- La₃Ir₂PtSn₃ (P31m, no. 157), Ga_Sn, 1-in-9 replacement: optPBE-vdW density of states within about 0.4 eV of the Fermi level 0.537 states/eV per atom
- rock-salt TaC, Pd_Ta, 1-in-16 replacement: HSE06 (remark: doubtful) substitution energy 5.47 eV
- AuCu2 (I41/amd), (001) surface, 17.2 Å film: optB86b-vdW (remark: doubtful: it includes the strain energy of another functional's geometry) surface energy 1.39 J/m2
- Zr₃Ti₃CoSe₂ (P31m, no. 157): SG4 density of states within about 0.4 eV of the Fermi level 0.857 states/eV per atom
- Sr2CN2F2 (P-3m1), (11-20) surface, 10.0 Å film: r²SCAN+SOC electron affinity 0.78 eV
- HfCoSi (Pnma), Mo substituting for Co, 1 in 8: SOGGA11 substitution energy 1.18 eV
- Hf2Zr2NbN5 (C2), Na substituting for Zr (site 1 of 2), 1 in 6: r²SCAN+SOC density of states within about 0.4 eV of the Fermi level 0.268 states/eV per atom
- clinopyroxene NaFeGe₂O₆, V_O⁰ (2-fold site), relative to the pure elements, supercell of 40 atoms: HSE06 (remark: not the ground state; doubtful: it includes the strain energy of another functional's geometry) defect formation energy 3.44 eV
- ordered Cd₀.₅Hg₀.₅Te (I4̄2d, no. 122), Ga_Cd, 1-in-8 replacement: r²SCAN calculated gap between filled and empty levels 0.000 eV
- La₃Rh₇Au₂ (C2/m, no. 12), V_Au⁰, 36 atoms/cell: HLE17 density of states within about 0.4 eV of the Fermi level 0.983 states/eV per atom
- Nb2FePd (P4/mmm), (110) surface, 7.9 Å film: TM (remark: doubtful: it includes the strain energy of another functional's geometry) surface energy 2.57 J/m2
- Pt5S4 (P21/c): r²SCAN calculated band gap 0.00 eV
- Co₂Pt₂NiAl(010) (C2/m, no. 12), 5.5 Å thick: HSE06 (remark: doubtful: the cells may be in different spin or electronic states, so their differences needn't come from the stated change) density of states within about 0.2 eV of the Fermi level 0.276 states/eV per atom, spin polarisation near the Fermi level 15.89 %, largest spin moment on one atom 2.317 μB
- Ni4AuGa3 (P4/mmm), neutral Au-on-Ni antisite, 32-atom cell, from the pure elements: HSE06 (remark: doubtful: it includes the strain energy of another functional's geometry) defect formation energy 1.11 eV
- Si8Se3S (Cm): BEEF-vdW bulk modulus 27 GPa
- TiCrAs(101̄0) (P6̄2m, no. 189), 5.7 Å thick: CHGNet 0.3.0 (machine-learned potential) surface energy 1.10 J/m2
- beta-InSe (P63/mmc), Au substituting for In, 1 in 16: MACE-MPA-0+D3(BJ) (machine-learned potential) substitution energy 1.72 eV
- M-type GdTaO₄ (C2/c, no. 15), La_Gd, 1-in-4 replacement: PBEsol net spin moment of the cell 21 μB, largest spin moment on one atom 6.875 μB
- 1T-TiSe₂, Mg_Ti, 1-in-9 replacement: vdW-DF3-opt1 density of states within about 0.4 eV of the Fermi level 0.298 states/eV per atom
- Cu₃GeO₄ (Pmn2₁, no. 31): HSE12 largest spin moment on one atom 0.667 μB
- Ga₆Sn(101) (P4/nbm, no. 125), 9.4 Å thick: WC (remark: doubtful: it includes the strain energy of another functional's geometry) surface energy 0.61 J/m2
- Ba₂Sr₂Zn (Fmmm, no. 69): vdW-DF-cx density of states within about 0.4 eV of the Fermi level 1.048 states/eV per atom
- CaSiN₂ (Pna2₁, no. 33), S_N (site 2 of 2), 1-in-16 replacement: r²SCAN substitution energy 2.85 eV
- ordered In₀.₂₅Al₀.₇₅As₀.₁₂₅Sb₀.₈₇₅ (P3m1, no. 156), Cd_In (next to 3 As and 1 Sb), 1-in-6 replacement: PET-OMat-S+D3(BJ) (machine-learned potential) substitution energy 0.43 eV
- Na2Li2V4SeS7 (Cm): HSE06 calculated band gap 0.73 eV
- MgTi3O6, (11-20) film, about 8 Å thick (on the ordered crystal's own axes), with N for the outermost O: HSE06 electron affinity 4.66 eV
- Rb3LiAg2BiSb (Pm): MACE-MPA-0 (machine-learned potential) (remark: doubtful: it relaxed to a cell whose proportions differ from the given one's by over 8%) volume 36.5 Å³/atom
- IrPb (Cmcm): r²SCAN volume 21.1 Å³/atom; vs experiment: IrPb (P63/mmc): volume 19.21 Å³/atom (diffraction)
- Hf₂Co₆B (P4/mmm, no. 123): r²SCAN density of states within about 0.4 eV of the Fermi level 0.503 states/eV per atom, spin polarisation near the Fermi level -69.63 %, largest spin moment on one atom 0.892 μB
- AuTeSe (P2/c, no. 13), V_Au⁰ (4-fold site), 24 atoms/cell: r²SCAN+SOC density of states within about 0.4 eV of the Fermi level 0.421 states/eV per atom
- Sn4S7Te (Pm), In substituting for Sn (site 2 of 4), 25% In: rVV10 (remark: doubtful: the average over energy may be far from the value at the Fermi level itself, and can even change the other way) density of states within about 0.4 eV of the Fermi level 0.249 states/eV per atom
- IrNiSi4 (R-3m), Sb substituting for Si (4-fold site), 1 in 16: OFR2 (remark: doubtful: it includes the strain energy of another functional's geometry) substitution energy 1.65 eV